DFT results

harmonic transition-state theory on optB88-vdW//rev-vdW-DF2 gives NH3* dissociation to NH2* + H* on O/Ru(0001) with 11.8 O atoms/nm² (1.02 nm² cell) (remark: the same calculation in rev-vdW-DF2 missed its lab check on clean surfaces' barriers; any barrier to entering the layer is left out) a base-10 logarithm of the reaction probability per incident gas molecule at 300 °C, if not blocked by the layer of -4.6.

HSE06-D3//r2SCAN+rVV10 predicts that NH2/Si(100)-(2×1)-H (one H bonded to each dimer atom) (coverage 0.85 per nm², intact) (remark: not checked against measurements; at best metastable, as a reacted form is lower in r2SCAN+rVV10; a bond of the surface opens) has an E_ads (negative for stable adsorption) of -1.75 eV.

rev-vdW-DF2 on r2SCAN+rVV10 geometries predicts that the reaction Al-N + H2 → Al-H + H-N of one molecule with one Al-N bond in glassy AlN (lowest found in a search over such bonds) (remark: barely checked against measurements; a learned potential made the glass; probably about 0.2 eV too low, to judge by coupled cluster on molecules; the search is unsure in glasses with a metal; the molecule may have easier ways to react) has an energy of the activated complex relative to the free gas and the bare glass of 0.84 eV.

RPBE//r2SCAN+rVV10 predicts that a full inhibitor layer of trichloro(propyl)silane (bound by Si(nPr)Cl3 → SiC3H7Cl2* + Cl*) on clean (111) facet of Cu (1.48 nm² cell, 2.0 molecules per nm²) (remark: r2SCAN+rVV10 missed its lab check on layers' densities and losses) has an average reaction energy per molecule of 0.79 eV and a reaction energy for re-adsorption of the most weakly bound molecule of 1.11 eV.

r2SCAN ΔSCF gives a Zn atom (neighbours O at 1.93, 1.94, 2.04 and 2.08 Å; nearest metal Zn at 2.90 Å; 2.61 Å from the defect) at interstitial H (charge +1; as a hydroxyl; nearest metals Zn at 2.3 Å, Ga at 2.5 Å, Zn at 2.6 Å, Ga at 2.7 Å and Zn at 3.4 Å) in non-crystalline InGaZnO4 (remark: not checked against measurements; a learned potential made the glass; without the cell's charged background, about 0.2 eV higher per unit of positive charge) a Zn 2p core-level shift (CLS) from the mean Zn binding energy in the pristine film of 0.41 eV.

HSE06 on r2SCAN+rVV10 geometries predicts that ZrO2 in the polar orthorhombic Pca2_1 structure with Al replacing 3.12% and Ga replacing 3.12% of the cations, charge-balanced by vacancies on 1.56% of the O sites (stress-free, one quasi-random Zr30AlGaO63 cell) (remark: not checked against measurements) has a theoretical bandgap energy (counting any defect levels) of 5.1 eV.

HSE06 predicts that an Al substitutional on Zr in baddeleyite (ZrO2) (charge 0, spin 1/2, about C1 symmetry, nucleus: O with 1 Al at 1.86 Å and 2 Zr at 2.04 to 2.16 Å, 2.68 Å from the atom with the most spin) (remark: a lower, rearranged state exists) has an oxygen-17 hyperfine interaction tensor eigenvalue closest to zero of -0.63 MHz, a principal component of A(¹⁷O) with the second-largest magnitude of -0.70 MHz, a largest-magnitude principal value of the ¹⁷O hyperfine tensor of -16.7 MHz and a core correction A1c to the ¹⁷O Fermi-contact hyperfine coupling of 4.23 MHz.

optB88-vdW//rev-vdW-DF2 gives adsorbed CF3C(O)CC(CF3)O on Ir(111) (remark: the same calculation in rev-vdW-DF2 missed its lab check) a formation energy with H2O(g), CH4(g), HF(g) and H2(g) as reference species of 8.68 eV.

r2SCAN ΔSCF on r2SCAN+rVV10 geometries predicts that an N atom (bonded to 3 Ti of the surface) of adsorbed atomic N on (111) surface of TiN with a full oxygen overlayer where the next nitrogen layer would lie and hydrogen on every third oxygen atom (coverage 1.08 per nm²) (remark: its lab check passed, but had no case like this; an idealized termination; a bond of the surface opens) has an EB(N 1s) (EF = 0, calibrated to one experimental line) of 396.00 eV, a binding energy offset of the nitrogen 1s photoemission peak from the substrate's own peak of -1.22 eV, a N 1s core-level shift excluding final-state screening, relative to the same line of the substrate of -1.28 eV and a N 1s final-state shift vs. the substrate line of 0.06 eV.

DD-PBE0 gives one added water molecule (whole or as two hydroxyls) in amorphous In2O3 (at a site beside a void where it rests at charge 0 as two hydroxyls, with O bonded to In at 2.19 Å, In at 2.20 Å, In at 2.62 Å, and O bonded to In at 2.21 Å, In at 2.23 Å, Fermi level at the conduction band minimum, against water vapour) (remark: a learned potential made the glass; not checked against measurements, and a related check on crystals missed; without dispersion; one site in one model) an energy of formation for charge state 0 of -0.92 eV.

r2SCAN on r2SCAN+rVV10 geometries predicts that a surface Si atom (bonded to 3 O, and to O of the adsorbate; 1.0 Å below the adsorbate-free surface's top heavy atom) beside adsorbed atomic O on dried a-SiO2 slab with a free OH coverage of 1.4 nm⁻² and strained Si exposed at the surface (coverage 0.69 per nm²) (remark: one small patch, and a learned potential made the glass; the surface is metastable, as it has a lower form; a bond of the surface opens) has a net Bader charge of the silicon atom in the ground state of 3.20 e and a Bader charge of Si with the core hole (hole charge included) of 3.40 e.

vdW-DF2 predicts that hexafluoroacetylacetone (enol) adsorbed on bare W(110) (coverage 0.88 per nm², intact) (remark: the same calculation in r2SCAN+rVV10 missed its lab check) has an E_ads (negative for stable adsorption) of -2.08 eV.

scalar-relativistic r2SCAN gives a single gas-phase pair of neutral Se and Mo atoms (lowest electronic state found, relative to the separate atoms) (remark: not checked against measurements) an interatomic potential energy U(r) at r = 0.7 Å of 671.1 eV, an interatomic potential energy U(r) at r = 0.8 Å of 413.7 eV, an interatomic potential energy U(r) at r = 0.9 Å of 264.3 eV, an interatomic potential energy U(r) at r = 1 Å of 170.7 eV, an interatomic potential energy U(r) at r = 1.1 Å of 110.5 eV and an interatomic potential energy U(r) at r = 1.2 Å of 71.70 eV.

RPBE on rescaled r2SCAN geometries gives the V_Al–B complex in Al2Cu (No. 140) (B next to 4 Al and 4 Cu, including the vacancy's formation, B taken from α-rhombohedral B, removed Al referred to the pure element) (remark: not checked against measurements) a solution energy E_sol excluding zero-point energy of 1.96 eV.

ωB97X-D3(BJ) gives gaseous Zr(OMe)4(OH2)⁺ (doublet, cation of: aquatetramethoxozirconium) a ZPE correction of 5.133 eV.

r²SCAN gives an O atom (bonded to 1 In and 2 Ga; 3.75 Å from the defect) at an O vacancy holding one H (charge -1; as H on metal; the missing O was bonded to 4 In; nearest metals In at 2.1 Å, In at 2.3 Å, In at 2.3 Å, In at 2.6 Å and Ga at 3.1 Å) in amorphous In-Ga-O with In:Ga = 1:1 (remark: not checked against measurements; a learned potential made the glass; it may ionize in a larger cell; metals trap two of the electrons, and in HSE06 such forms are almost never as stable as charge +1; without the cell's charged background, about 0.2 eV higher per unit of positive charge; with the core hole its sign may differ) an O 1s BE shift (initial state only) vs. mean O BE of the defect-free film of -0.10 eV and an initial-state chemical shift of the O 1s XPS binding energy from the same atom's defect-free value of -0.48 eV.

RPBE predicts that the O interstitial in Co (No. 225) (ferromagnetic, under 1 bar of O2, if no compound forms) (remark: this method missed its lab check on heats of solution) has a base-10 logarithm of the solid solubility of oxygen at 100 °C in atoms per matrix atom of -7.0, a base-10 logarithm of the solid solubility of oxygen at 400 °C in atoms per matrix atom of -5.9 and a base-10 logarithm of the solid solubility of oxygen at 800 °C in atoms per matrix atom of -5.4.

rev-vdW-DF2 predicts that CNC(CH3)NC adsorbed on the Co/Si termination of CoSi(100) has a net Bader charge of the adsorbate of -0.48 e, an adsorbate-induced work function change, one adsorbate per 1.17 nm² of -0.63 eV and a highest harmonic wavenumber of the adsorbate of 3059 1/cm.

r2SCAN+rVV10 predicts that one He atom on defective freestanding ML 1H-WS2 (single S vacancy in the top plane) (in its physisorption well on the upper side) has a height above the sheet's mid-plane of 3.97 Å, a radial distance from the surface normal through the defect centre of 0.08 Å, an AIM atomic charge q(He) of -0.01 e, a shortest distance between the guest He and the W atoms of the sheet of 4.29 Å, a shortest distance between the guest He and the S atoms of the sheet of 3.81 Å and a maximal single-atom displacement in the host sheet of 0.00 Å.

ωB97M-V//ωB97X-D3(BJ) predicts that the gas-phase electron-impact dissociative ionization SiOF2 + e⁻ → F⁺ + SiOF + 2e⁻ (remark: not checked against measurements) has a thermochemical onset at 0 K of 23.59 eV.

B2GP-PLYP-D3(BJ)//ωB97X-D3(BJ) predicts that gaseous InMe3(CO) (name: carbonyltrimethylindium) (remark: not checked against measurements) has a vertical ionisation energy (VIE) of 8.77 eV, an adiabatic ionization energy (AIE) of 7.78 eV, an adiabatic electron affinity (AEA) of 0.37 eV and an anion VDE of 1.23 eV.

r²SCAN predicts that PtAl2 (Fm-3m) has a ΔEf of -1.0 eV/atom. Experimentally, it has a formation enthalpy of -252 kJ/mol (quoted from the de Boer and Pretorius compilations).

scalar-relativistic r2SCAN gives a single gas-phase pair of neutral Ni and Zr atoms (lowest electronic state found, positive if the Zr end is positive) a μ(R = 0.25 Å) of -1.11 D, a μ(R = 0.3 Å) of 6.11 D, a μ(R = 0.35 Å) of 4.77 D, a μ(R = 0.4 Å) of 3.09 D, a μ(R = 0.45 Å) of 1.84 D and a μ(R = 0.5 Å) of 1.26 D.

PBE0-D3(BJ)//ωB97X-D3(BJ) gives the splitting of a free RuO2F molecule into neutral RuO2 and F fragments (remark: not checked against measurements) a BDE at 0 K of 4.06 eV.

LC-ωPBE-D3(BJ)/SMD//B3LYP-D4 with no outer waters gives the aqueous conversion of [Sn(NO3)(H2O)3]⁺ (roughly square pyramidal, singlet, ligand bound by 2 O) to [Sn(NO3)(H2O)4]⁺ (square pyramidal, singlet, ligand bound by 1 O) (balanced by liquid water; ligand, in any protonation state: nitrate) (remark: not checked against measurements) a change in standard Gibbs free energy at 25 °C of 22.4 kJ/mol.

LAK ΔSCF on r2SCAN geometries gives an O atom (of a hydroxyl; neighbours In at 2.23 Å (which has 6 O), Zn at 2.29 Å (4 O), In at 2.34 Å (6 O); H at 0.981 Å; 0.98 Å from the defect) at interstitial H (charge -1; as a hydroxyl; nearest metals In at 2.6 Å, In at 2.7 Å, In at 2.7 Å, Zn at 2.8 Å and Ga at 2.9 Å) in a-In–Ga–Zn–O with cation ratio In:Ga:Zn = 5:1:6 (remark: a learned potential made the glass; metals trap two of the electrons, and in HSE06 such forms are almost never as stable as charge +1; includes a lasting rearrangement of the glass; without the cell's charged background, about 0.2 eV higher per unit of positive charge) an O 1s core-level shift (CLS) from the mean O binding energy in the pristine film of 1.38 eV.

r2SCAN+rVV10 predicts that a zero-bias MIM junction of FE Hf0.5Zr0.5O2(001) (Pca2_1) with Ni(110) on both sides (8 cation planes thick, ordered alloy, fcc Ni strained to fit the film, abrupt single-domain model, polarization counted from cubic fluorite, at the interface that the polarization points away from) (remark: not checked against measurements) has a film–electrode spacing, measured from the outermost cations to the first electrode plane of 2.66 Å, a first-layer buckling of the electrode of 0.20 Å, an area-normalized Bader charge of the adjacent half-electrode of 2.49 e/nm², a mean magnetic moment in the electrode's first plane of 0.86 μB, an avg. Bader charge, outermost film O of -1.22 e and a maximum height of the film's O atoms above its outermost cation plane of 1.52 Å.

ωB97X-D3(BJ) gives gaseous Au(N2)⁺ (singlet, rearranged, cation of: (dinitrogen)gold) a Hirshfeld charge of the gold atom of 0.77 e.

scalar-relativistic ωB97M-V gives a single gas-phase pair of neutral Tc and I atoms (lowest electronic state found, classical scattering by the repulsive part of the potential, by centre-of-mass energy) (remark: not checked against measurements) a diffusion cross-section Q⁽¹⁾ at E = 100 eV of 5.57 Å², a diffusion cross-section Q⁽¹⁾ at E = 300 eV of 3.55 Å², a diffusion cross-section Q⁽¹⁾ at E = 1000 eV of 1.95 Å² and a diffusion cross-section Q⁽¹⁾ at E = 3000 eV of 1.06 Å².

rev-vdW-DF2 predicts that the reaction AlH2(CH3CH(CH3)O)* → AlH2* + CH3CH(CH3)O* on Al-terminated γ-TiAl(110) has an Al–O distance in the transition state, breaking bond of 2.24 Å, an absolute value of the transition-state imaginary frequency, frozen slab of 38 1/cm, a net Bader charge on the adsorbate in the activated complex of -1.44 e and a zero-point energy correction to the forward activation energy of -0.04 eV.

DD-PBE0 on HSE06 geometries predicts that a B substitutional on Si in β-Si3N4 (charge 0, spin 1/2, about Cs symmetry, nucleus: Si with 4 N at 1.73 to 1.76 Å, 3.25 Å from the atom with the most spin, mean of 2 alike) (remark: the isotropic part lacks core polarization) has a ²⁹Si isotropic hyperfine coupling constant of 4.36 MHz and a ²⁹Si anisotropic hyperfine parameter b (with A∥ = a + 2b) of -0.52 MHz.

GGA-PBEsol predicts that the rutile polymorph of TiO2 ((100) film at -3% biaxial strain, space group Pnnm, the ideal rutile cell's axes) (remark: the same calculation in PBEsol on the r2SCAN+rVV10 structure missed its lab check) has an optical relative permittivity parallel to a of 7.39, a high-frequency dielectric constant along b of 6.96 and an ε∞ along c of 8.78.